Simulation summary

When rhombohedral USr₃S₆ in R3̄c (at 300 K) is calculated with r2SCAN+rVV10, the lattice thermal conductivity κL in the a direction is 1.8 W/(m K), the LTC along the b-axis is 1.8 W/(m K) and the lattice thermal conductivity along [001] is 1.4 W/(m K).

When monoclinic ZrHfO₄ in P2₁ (at 300 K) is calculated with r²SCAN, the phonon thermal conductivity is 8.8 W/(m K), the isotopically pure κph is 8.9 W/(m K), the polycrystalline lattice thermal conductivity (100 nm grain size) is 5.7 W/(m K), the thermal diffusivity α (lattice only) is 3.2 mm²/s, the constant-volume volumetric heat capacity ρc_v is 2.78 MJ/(m³ K) and the anharmonic linewidth/frequency (heat-capacity-weighted, %) is 1.8.

When pseudobrookite TiFe₂O₅ (at 300 K) is calculated with r2SCAN+U, the lattice thermal conductivity κL in the a direction is 9.0 W/(m K), the LTC along the b-axis is 8.1 W/(m K) and the lattice thermal conductivity along [001] is 11 W/(m K).

We ran r2SCAN+rVV10 on monoclinic CrMn₂Se₆ in C2/m (at 600 K) (remark: metallic, and in good metals electrons carry most of the heat; the lattice part leaves out scattering by electrons, so may be too high) and found that its phonon thermal conductivity is 5.9 W/(m K), its isotopically pure κph is 5.9 W/(m K), its polycrystalline lattice thermal conductivity (100 nm grain size) is 4.3 W/(m K), its thermal diffusivity α (lattice only) is 3.0 mm²/s, its constant-volume volumetric heat capacity ρc_v is 1.92 MJ/(m³ K) and its anharmonic linewidth/frequency (heat-capacity-weighted, %) is 1.6.

When monoclinic Cs₂SiS₃ in C2/m (at 300 K) is calculated with r2SCAN+rVV10, the lattice thermal conductivity κL in the a direction is 0.57 W/(m K), the LTC along the b-axis is 0.82 W/(m K) and the lattice thermal conductivity along [001] is 0.51 W/(m K).

When MgGaCrS4 in Imma (at 300 K) is calculated with r²SCAN, the lattice thermal conductivity κL in the a direction is 6.4 W/(m K), the LTC along the b-axis is 7.5 W/(m K) and the lattice thermal conductivity along [001] is 6.8 W/(m K).

We ran r²SCAN on orthorhombic Ga₂GeO₄F₂ in Pnma (at 300 K) and found that its phonon thermal conductivity is 12 W/(m K), its isotopically pure κph is 12 W/(m K), its polycrystalline lattice thermal conductivity (100 nm grain size) is 6.2 W/(m K), its thermal diffusivity α (lattice only) is 4.4 mm²/s, its constant-volume volumetric heat capacity ρc_v is 2.81 MJ/(m³ K) and its anharmonic linewidth/frequency (heat-capacity-weighted, %) is 1.3.

We ran r2SCAN+rVV10 on InGaAs2 in I-42d (at 300 K) and found that its lattice thermal conductivity κL in the a direction is 17 W/(m K), its LTC along the b-axis is 17 W/(m K) and its lattice thermal conductivity along [001] is 15 W/(m K). In experiments on In0.5Ga0.5As (alloy, F-43m), the thermal conductivity is 0.05 W/(cm K) (polycrystal, lattice part, minimum of the alloy series).

When triclinic TeSe₃O in P1 (at 300 K) is calculated with r2SCAN+rVV10, the lattice thermal conductivity κL in the a direction is 0.61 W/(m K), the LTC along the b-axis is 0.70 W/(m K) and the lattice thermal conductivity along [001] is 0.55 W/(m K).

We ran r2SCAN+rVV10 on tetragonal AlMnCu₂Te₄ in I4̄2m (at 300 K) (remark: metallic, and in good metals electrons carry most of the heat; the lattice part leaves out scattering by electrons, so may be too high) and found that its phonon thermal conductivity is 7.6 W/(m K), its isotopically pure κph is 7.7 W/(m K), its polycrystalline lattice thermal conductivity (100 nm grain size) is 3.4 W/(m K), its thermal diffusivity α (lattice only) is 5.3 mm²/s, its constant-volume volumetric heat capacity ρc_v is 1.45 MJ/(m³ K) and its anharmonic linewidth/frequency (heat-capacity-weighted, %) is 1.4.

When rhombohedral GaSb₃P₆O₂₄ in R3 (at 600 K) is calculated with r²SCAN, the phonon thermal conductivity is 1.4 W/(m K), the isotopically pure κph is 1.4 W/(m K), the polycrystalline lattice thermal conductivity (100 nm grain size) is 1.3 W/(m K), the thermal diffusivity α (lattice only) is 0.51 mm²/s, the constant-volume volumetric heat capacity ρc_v is 2.73 MJ/(m³ K) and the anharmonic linewidth/frequency (heat-capacity-weighted, %) is 5.5.

We ran r2SCAN+U on rhombohedral InFeF₆ in R3̄ (at 600 K) and found that its lattice thermal conductivity κL in the a direction is 2.3 W/(m K), its LTC along the b-axis is 2.3 W/(m K) and its lattice thermal conductivity along [001] is 3.1 W/(m K).

When CrSnO4 in C2/m (at 300 K) is calculated with r2SCAN+U, the lattice thermal conductivity κL in the a direction is 20 W/(m K), the LTC along the b-axis is 27 W/(m K) and the lattice thermal conductivity along [001] is 38 W/(m K).

When chalcopyrite-type NaPN₂ (at 300 K) is calculated with r²SCAN, the phonon thermal conductivity is 18 W/(m K), the isotopically pure κph is 18 W/(m K), the polycrystalline lattice thermal conductivity (100 nm grain size) is 10 W/(m K), the thermal diffusivity α (lattice only) is 7.2 mm²/s, the constant-volume volumetric heat capacity ρc_v is 2.45 MJ/(m³ K) and the anharmonic linewidth/frequency (heat-capacity-weighted, %) is 1.3.

When perovskite TcCaO₃ (at 300 K) is calculated with r²SCAN, the lattice thermal conductivity κL in the a direction is 9.1 W/(m K), the LTC along the b-axis is 8.8 W/(m K) and the lattice thermal conductivity along [001] is 8.8 W/(m K).

When orthorhombic VCuO₄ in Imma (at 300 K) is calculated with r2SCAN+rVV10, the phonon thermal conductivity is 8.5 W/(m K), the isotopically pure κph is 8.5 W/(m K), the polycrystalline lattice thermal conductivity (100 nm grain size) is 7.0 W/(m K), the thermal diffusivity α (lattice only) is 3.0 mm²/s, the constant-volume volumetric heat capacity ρc_v is 2.82 MJ/(m³ K) and the anharmonic linewidth/frequency (heat-capacity-weighted, %) is 3.3.

When trigonal NaKCsSb in P3̄m1 (at 300 K) is calculated with r2SCAN+rVV10, the lattice thermal conductivity κL in the a direction is 0.82 W/(m K), the LTC along the b-axis is 0.82 W/(m K) and the lattice thermal conductivity along [001] is 0.55 W/(m K).

We ran r²SCAN on trigonal Mg₂SrN₂ in P3̄m1 (at 600 K) and found that its phonon thermal conductivity is 5.1 W/(m K), its isotopically pure κph is 5.1 W/(m K), its polycrystalline lattice thermal conductivity (100 nm grain size) is 3.7 W/(m K), its thermal diffusivity α (lattice only) is 1.8 mm²/s, its constant-volume volumetric heat capacity ρc_v is 2.73 MJ/(m³ K) and its anharmonic linewidth/frequency (heat-capacity-weighted, %) is 3.8.

We ran r²SCAN on orthorhombic Zr₃Li₁₄K₂O₁₄ in Immm (at 300 K) and found that its phonon thermal conductivity is 2.7 W/(m K), its isotopically pure κph is 2.7 W/(m K), its polycrystalline lattice thermal conductivity (100 nm grain size) is 2.1 W/(m K), its thermal diffusivity α (lattice only) is 0.93 mm²/s, its constant-volume volumetric heat capacity ρc_v is 2.87 MJ/(m³ K) and its anharmonic linewidth/frequency (heat-capacity-weighted, %) is 4.1.

We ran r2SCAN+U on rhombohedral TaCrMn₂O₆ in R3 (at 300 K) and found that its lattice thermal conductivity κL in the a direction is 6.0 W/(m K), its LTC along the b-axis is 6.0 W/(m K) and its lattice thermal conductivity along [001] is 6.1 W/(m K).

We ran r²SCAN on orthorhombic BeCdS₂ in Pmc2₁ (at 600 K) and found that its phonon thermal conductivity is 4.8 W/(m K), its isotopically pure κph is 4.8 W/(m K), its polycrystalline lattice thermal conductivity (100 nm grain size) is 2.8 W/(m K), its thermal diffusivity α (lattice only) is 2.3 mm²/s, its constant-volume volumetric heat capacity ρc_v is 2.06 MJ/(m³ K) and its anharmonic linewidth/frequency (heat-capacity-weighted, %) is 3.0.

We ran r2SCAN+rVV10 on defect chalcopyrite CdIn2Te4 in I-4 (at 300 K) and found that its lattice thermal conductivity κL in the a direction is 2.6 W/(m K), its LTC along the b-axis is 2.6 W/(m K) and its lattice thermal conductivity along [001] is 2.8 W/(m K). Experimentally, it has a thermal conductivity of 1.2 W/(m K) (300 K).

When Rb2MnS2 in Ibam (at 300 K) is calculated with r2SCAN+rVV10, the lattice thermal conductivity κL in the a direction is 1.2 W/(m K), the LTC along the b-axis is 0.79 W/(m K) and the lattice thermal conductivity along [001] is 2.3 W/(m K).

When BaMg2V2O8 in R-3 (at 300 K) is calculated with r²SCAN, the phonon thermal conductivity is 3.5 W/(m K), the isotopically pure κph is 3.5 W/(m K), the polycrystalline lattice thermal conductivity (100 nm grain size) is 2.8 W/(m K), the thermal diffusivity α (lattice only) is 1.5 mm²/s, the constant-volume volumetric heat capacity ρc_v is 2.38 MJ/(m³ K) and the anharmonic linewidth/frequency (heat-capacity-weighted, %) is 2.1.

We ran r2SCAN+U on trigonal MnCaTeO₆ in P312 (at 300 K) and found that its phonon thermal conductivity is 13 W/(m K), its isotopically pure κph is 14 W/(m K), its polycrystalline lattice thermal conductivity (100 nm grain size) is 8.3 W/(m K), its thermal diffusivity α (lattice only) is 5.5 mm²/s, its constant-volume volumetric heat capacity ρc_v is 2.40 MJ/(m³ K) and its anharmonic linewidth/frequency (heat-capacity-weighted, %) is 0.78.

When GaRhSe3 in Pnma (at 600 K) is calculated with r2SCAN+rVV10, the lattice thermal conductivity κL in the a direction is 2.3 W/(m K), the LTC along the b-axis is 10 W/(m K) and the lattice thermal conductivity along [001] is 2.5 W/(m K).

When rhombohedral Al₄B₆O₁₅ in R3 (at 300 K) is calculated with r²SCAN, the phonon thermal conductivity is 15 W/(m K), the isotopically pure κph is 15 W/(m K), the polycrystalline lattice thermal conductivity (100 nm grain size) is 8.1 W/(m K), the thermal diffusivity α (lattice only) is 6.6 mm²/s, the constant-volume volumetric heat capacity ρc_v is 2.30 MJ/(m³ K) and the anharmonic linewidth/frequency (heat-capacity-weighted, %) is 0.80.

We ran r²SCAN on monoclinic RuMgCa₂O₆ in P2₁/c (at 600 K) and found that its lattice thermal conductivity κL in the a direction is 2.7 W/(m K), its LTC along the b-axis is 2.6 W/(m K) and its lattice thermal conductivity along [001] is 3.1 W/(m K).

We ran r2SCAN+rVV10 on SnTeSe in C2/m (at 600 K) and found that its phonon thermal conductivity is 1.6 W/(m K), its isotopically pure κph is 1.6 W/(m K), its polycrystalline lattice thermal conductivity (100 nm grain size) is 1.3 W/(m K), its thermal diffusivity α (lattice only) is 1.2 mm²/s, its constant-volume volumetric heat capacity ρc_v is 1.39 MJ/(m³ K) and its anharmonic linewidth/frequency (heat-capacity-weighted, %) is 5.3.

We ran r2SCAN+U on monoclinic BaFe₂P₄O₁₄ in C2/c (at 300 K) and found that its phonon thermal conductivity is 1.6 W/(m K), its isotopically pure κph is 1.6 W/(m K), its polycrystalline lattice thermal conductivity (100 nm grain size) is 1.4 W/(m K), its thermal diffusivity α (lattice only) is 0.73 mm²/s, its constant-volume volumetric heat capacity ρc_v is 2.15 MJ/(m³ K) and its anharmonic linewidth/frequency (heat-capacity-weighted, %) is 2.7.

We ran r²SCAN on monoclinic AlNdGe₂O₇ in P2₁/c (at 300 K) and found that its phonon thermal conductivity is 6.2 W/(m K), its isotopically pure κph is 6.2 W/(m K), its polycrystalline lattice thermal conductivity (100 nm grain size) is 3.8 W/(m K), its thermal diffusivity α (lattice only) is 2.5 mm²/s, its constant-volume volumetric heat capacity ρc_v is 2.43 MJ/(m³ K) and its anharmonic linewidth/frequency (heat-capacity-weighted, %) is 1.4.

When rhombohedral MgCu₂O₄ in R3m (at 300 K) is calculated with r²SCAN, the phonon thermal conductivity is 13 W/(m K), the isotopically pure κph is 13 W/(m K), the polycrystalline lattice thermal conductivity (100 nm grain size) is 7.1 W/(m K), the thermal diffusivity α (lattice only) is 4.1 mm²/s, the constant-volume volumetric heat capacity ρc_v is 3.17 MJ/(m³ K) and the anharmonic linewidth/frequency (heat-capacity-weighted, %) is 1.3.